Mn2(PO4)Cl (Pna21): theory against experiment

Volume: experiment: 14.10 Å³/atom (diffraction) | calculated: r2SCAN+U 14.2 Å³/atom